{"compound": "Ge4SSe3", "space_group": "Pm", "method": "rVV10", "lattice parameter a [angstrom]": 4.507, "b [angstrom]": 3.889, "lattice constant c [angstrom]": 11.13, "D_calc [g cm⁻³]": 4.763, "mean nearest-neighbour distance [angstrom]": 2.569, "lattice parameter β (conventional cell) [deg]": 90.41}
{"compound": "CrMoNi2", "space_group": "P4/mmm", "system": "biaxially strained by -2.4% in the (001) plane", "method": "GGA-PBE", "remark": "doubtful", "lattice parameter a [angstrom]": 2.490, "lattice constant c [angstrom]": 7.692, "D_calc [g cm⁻³]": 9.241, "mean nearest-neighbour distance [angstrom]": 2.490, "minimum distance from Mo to its nearest neighbors [angstrom]": 2.490, "maximum first-shell Mo–neighbour separation r_max [angstrom]": 2.707}
{"compound": "Ga3Al2As5", "space_group": "R3m", "method": "GGA-PBE", "lattice parameter a [angstrom]": 4.059, "lattice constant c [angstrom]": 49.67, "D_calc [g cm⁻³]": 4.483, "mean nearest-neighbour distance [angstrom]": 2.483}
{"compound": "Al8LuMn4", "space_group": "I4/mmm", "method": "GGA-PBE", "lattice parameter a [angstrom]": 8.777, "lattice constant c [angstrom]": 5.015}
{"compound": "CuHf2Ni", "space_group": "Amm2", "system": "biaxially strained by +0.8% in the (010) plane", "method": "GGA-PBEsol", "lattice parameter a [angstrom]": 4.098, "b [angstrom]": 3.191, "lattice constant c [angstrom]": 9.893, "D_calc [g cm⁻³]": 12.30, "mean nearest-neighbour distance [angstrom]": 2.623, "minimum distance from Hf to its nearest neighbors [angstrom]": 2.675}
{"compound": "MoN2Nb", "space_group": "P3m1", "system": "at p = 4 GPa", "method": "GGA-PBEsol", "lattice parameter a [angstrom]": 3.063, "lattice constant c [angstrom]": 5.952, "D_calc [g cm⁻³]": 7.447, "mean nearest-neighbour distance [angstrom]": 1.946, "minimum distance from N to its nearest neighbors [angstrom]": 1.925, "maximum first-shell N–neighbour separation r_max [angstrom]": 2.061}
{"compound": "GaAlO3", "space_group": "R-3", "system": "at 4 GPa", "method": "GGA-PBE", "lattice parameter a [angstrom]": 4.907, "lattice constant c [angstrom]": 13.32, "D_calc [g cm⁻³]": 5.191, "mean nearest-neighbour distance [angstrom]": 1.889, "minimum distance from Ga to its nearest neighbors [angstrom]": 1.925, "maximum first-shell Ga–neighbour separation r_max [angstrom]": 2.115}
{"compound": "GdNi5", "space_group": "P6/mmm", "system": "-1.5% uniaxial strain along [11-20]", "method": "GGA-PBEsol", "lattice parameter a [angstrom]": 4.829, "lattice constant c [angstrom]": 3.913, "D_calc [g cm⁻³]": 9.574, "mean nearest-neighbour distance [angstrom]": 2.452, "minimum distance from Ni to its nearest neighbors [angstrom]": 2.376, "maximum first-shell Ni–neighbour separation r_max [angstrom]": 2.414, "measured": "unstrained GdNi5 (CaCu5 type, P6/mmm): density 9.07 g/cm³ (X-ray density from lattice constants); unstrained GdNi5 (Zn5Ca type, P6/mmm): a = 4.91, c = 3.98 Å"}
{"compound": "Au2Cl6CsLi", "space_group": "I-4m2", "system": "at p = 3 GPa", "method": "r²SCAN", "lattice parameter a [angstrom]": 7.079, "lattice constant c [angstrom]": 10.37, "D_calc [g cm⁻³]": 4.774, "minimum distance from Cs to its nearest neighbors [angstrom]": 3.550, "maximum first-shell Cs–neighbour separation r_max [angstrom]": 3.606, "relative volume variation [%]": -10.70}
{"compound": "GaLaLi2O4", "space_group": "C2/m", "system": "at p = 10 GPa", "method": "GGA-PBEsol", "lattice parameter a [angstrom]": 11.21, "b [angstrom]": 3.140, "lattice constant c [angstrom]": 5.661, "D_calc [g cm⁻³]": 5.302, "mean nearest-neighbour distance [angstrom]": 1.932}
{"compound": "CdSn4S5", "space_group": "I4/mmm", "method": "GGA-PBEsol", "lattice parameter a [angstrom]": 4.036, "lattice constant c [angstrom]": 28.33, "D_calc [g cm⁻³]": 5.380, "mean nearest-neighbour distance [angstrom]": 2.698, "minimum distance from Cd to its nearest neighbors [angstrom]": 2.625, "maximum first-shell Cd–neighbour separation r_max [angstrom]": 2.854}
{"compound": "CaPb2Zr3O9", "space_group": "Amm2", "system": "-2% uniaxial strain along [010]", "method": "GGA-PBEsol", "lattice parameter a [angstrom]": 12.36, "b [angstrom]": 5.702, "lattice constant c [angstrom]": 6.055, "D_calc [g cm⁻³]": 6.788, "mean nearest-neighbour distance [angstrom]": 2.080, "minimum distance from Pb to its nearest neighbors [angstrom]": 2.344}
{"compound": "B2Be3O6", "space_group": "P42/mnm", "method": "GGA-PBEsol", "lattice parameter a [angstrom]": 4.337, "lattice constant c [angstrom]": 8.082, "D_calc [g cm⁻³]": 3.160, "mean nearest-neighbour distance [angstrom]": 1.541, "minimum distance from O to its nearest neighbors [angstrom]": 1.457, "maximum first-shell O–neighbour separation r_max [angstrom]": 1.468}
{"compound": "BaO2STi", "space_group": "P4/mmm", "method": "GGA-PBEsol", "lattice parameter a [angstrom]": 4.085, "lattice constant c [angstrom]": 4.761, "D_calc [g cm⁻³]": 5.211, "mean nearest-neighbour distance [angstrom]": 2.279, "minimum distance from O to its nearest neighbors [angstrom]": 2.042, "maximum first-shell O–neighbour separation r_max [angstrom]": 2.042}
{"compound": "defect chalcopyrite Ga2MnS4", "system": "FM", "method": "GGA-PBEsol", "lattice parameter a [angstrom]": 5.363, "lattice constant c [angstrom]": 10.32, "D_calc [g cm⁻³]": 3.610, "mean nearest-neighbour distance [angstrom]": 2.315, "measured": "Ga2MnS4 (I-4): a = 5.46 Å (single crystal, X-ray diffraction); Ga2MnS4 (α, C2/c): density 3.6 g/cm³ (X-ray density)"}
{"compound": "BiSbTe3", "space_group": "P21/m", "system": "biaxially strained by +0.5% in the (001) plane", "method": "PBE+D3(BJ)", "lattice parameter a [angstrom]": 7.521, "b [angstrom]": 4.331, "lattice constant c [angstrom]": 10.42, "D_calc [g cm⁻³]": 7.178, "mean nearest-neighbour distance [angstrom]": 3.025, "minimum distance from Te to its nearest neighbors [angstrom]": 2.943}
{"compound": "NbWS2Se2", "space_group": "P3m1", "method": "PBE+D3(BJ)", "lattice parameter a [angstrom]": 3.286, "lattice constant c [angstrom]": 12.31, "D_calc [g cm⁻³]": 7.197, "mean nearest-neighbour distance [angstrom]": 2.479}
{"compound": "WMoSe4", "space_group": "C2/m", "system": "-3% uniaxial strain along [010]", "method": "PBE+D3(BJ)", "lattice parameter a [angstrom]": 26.26, "b [angstrom]": 3.182, "lattice constant c [angstrom]": 5.712, "D_calc [g cm⁻³]": 8.494, "mean nearest-neighbour distance [angstrom]": 2.518, "minimum distance from Se to its nearest neighbors [angstrom]": 2.515}
{"compound": "CCrNbSi", "space_group": "R3m", "method": "GGA-PBEsol", "lattice parameter a [angstrom]": 2.969, "lattice constant c [angstrom]": 19.16, "D_calc [g cm⁻³]": 6.300, "mean nearest-neighbour distance [angstrom]": 2.163, "minimum distance from Cr to its nearest neighbors [angstrom]": 1.944, "maximum first-shell Cr–neighbour separation r_max [angstrom]": 1.944}
{"compound": "C2HfSi", "space_group": "P63mc", "system": "at p = 6 GPa", "method": "GGA-PBE", "lattice parameter a [angstrom]": 3.266, "lattice constant c [angstrom]": 11.09, "D_calc [g cm⁻³]": 7.476, "mean nearest-neighbour distance [angstrom]": 1.956, "average distance from the Hf site to its 4 nearest neighbors [angstrom]": 2.117}
{"compound": "HfLi8O6", "space_group": "R-3", "method": "GGA-PBEsol", "lattice parameter a [angstrom]": 5.443, "lattice constant c [angstrom]": 15.35, "D_calc [g cm⁻³]": 4.173, "mean nearest-neighbour distance [angstrom]": 1.925, "minimum distance from O to its nearest neighbors [angstrom]": 1.876, "maximum first-shell O–neighbour separation r_max [angstrom]": 2.384}
{"compound": "FeNiSi2O6", "space_group": "R-3", "system": "+1% biaxial strain in the (0001) plane", "method": "GGA-PBE", "lattice parameter a [angstrom]": 5.096, "lattice constant c [angstrom]": 14.66, "D_calc [g cm⁻³]": 4.031, "mean nearest-neighbour distance [angstrom]": 1.709, "minimum distance from Ni to its nearest neighbors [angstrom]": 2.132, "maximum first-shell Ni–neighbour separation r_max [angstrom]": 2.132}
{"compound": "Cd2SeTe", "space_group": "R-3m", "system": "+1.2% uniaxial strain along [0001]", "method": "GGA-PBEsol", "lattice parameter a [angstrom]": 4.076, "lattice constant c [angstrom]": 20.68, "D_calc [g cm⁻³]": 7.222, "mean nearest-neighbour distance [angstrom]": 2.882, "minimum distance from Cd to its nearest neighbors [angstrom]": 2.846, "maximum first-shell Cd–neighbour separation r_max [angstrom]": 2.991}
{"compound": "FeRu", "space_group": "Cmmm", "system": "at p = 4 GPa", "method": "GGA-PBE", "lattice parameter a [angstrom]": 2.835, "b [angstrom]": 4.345, "lattice constant c [angstrom]": 4.208, "D_calc [g cm⁻³]": 10.05, "mean nearest-neighbour distance [angstrom]": 2.537, "minimum distance from Fe to its nearest neighbors [angstrom]": 2.537}
{"compound": "Al2BiLaO6", "space_group": "P42/mcm", "method": "GGA-PBEsol", "lattice parameter a [angstrom]": 5.308, "lattice constant c [angstrom]": 7.618, "D_calc [g cm⁻³]": 7.702, "mean nearest-neighbour distance [angstrom]": 2.016, "minimum distance from Al to its nearest neighbors [angstrom]": 1.900, "maximum first-shell Al–neighbour separation r_max [angstrom]": 1.904}
{"compound": "AlLa2O6Ru", "space_group": "I4/m", "system": "biaxially strained by +1.5% in the (001) plane", "method": "GGA-PBEsol", "lattice parameter a [angstrom]": 5.494, "lattice constant c [angstrom]": 7.722, "D_calc [g cm⁻³]": 7.151, "mean nearest-neighbour distance [angstrom]": 2.019, "minimum distance from Ru to its nearest neighbors [angstrom]": 1.998, "maximum first-shell Ru–neighbour separation r_max [angstrom]": 2.051}
{"compound": "AlCu2GaO4", "space_group": "P-6m2", "method": "GGA-PBE", "lattice parameter a [angstrom]": 2.951, "lattice constant c [angstrom]": 23.01, "D_calc [g cm⁻³]": 5.510, "mean nearest-neighbour distance [angstrom]": 1.902}
{"compound": "La5O9Y", "space_group": "P3m1", "system": "biaxially strained by -1.5% in the (11-20) plane", "method": "GGA-PBE", "lattice parameter a [angstrom]": 3.875, "lattice constant c [angstrom]": 18.14, "D_calc [g cm⁻³]": 6.428, "mean nearest-neighbour distance [angstrom]": 2.386, "minimum distance from Y to its nearest neighbors [angstrom]": 2.222, "maximum first-shell Y–neighbour separation r_max [angstrom]": 2.309}
{"compound": "4H-SZn", "system": "biaxially strained by +1.5% in the (0001) plane", "method": "LDA", "lattice parameter a [angstrom]": 3.804, "lattice constant c [angstrom]": 12.16, "D_calc [g cm⁻³]": 4.248, "mean nearest-neighbour distance [angstrom]": 2.304, "minimum distance from Zn to its nearest neighbors [angstrom]": 2.301, "maximum first-shell Zn–neighbour separation r_max [angstrom]": 2.317, "measured": "unstrained SZn (4H, P63mc): a = 3.81, c = 12.45 Å; unstrained SZn (phase not stated): density 4.1 g/cm³ (Ag-activated, small amount)"}
{"compound": "Ni8Si4Tm3", "space_group": "P63mc", "method": "GGA-PBE", "lattice parameter a [angstrom]": 8.372, "lattice constant c [angstrom]": 6.924}
{"compound": "LaTaTe", "space_group": "P4/nmm", "method": "GGA-PBE", "lattice parameter a [angstrom]": 4.007, "lattice constant c [angstrom]": 11.07, "D_calc [g cm⁻³]": 8.361, "mean nearest-neighbour distance [angstrom]": 3.054, "minimum distance from La to its nearest neighbors [angstrom]": 3.164, "maximum first-shell La–neighbour separation r_max [angstrom]": 4.007}
{"compound": "Cd2Cl6Zn", "space_group": "C2/m", "system": "biaxially strained by +0.8% in the (010) plane", "method": "PBE+D3(BJ)", "lattice parameter a [angstrom]": 11.99, "b [angstrom]": 3.730, "lattice constant c [angstrom]": 10.53, "D_calc [g cm⁻³]": 3.850, "mean nearest-neighbour distance [angstrom]": 2.556, "minimum distance from Cd to its nearest neighbors [angstrom]": 2.637}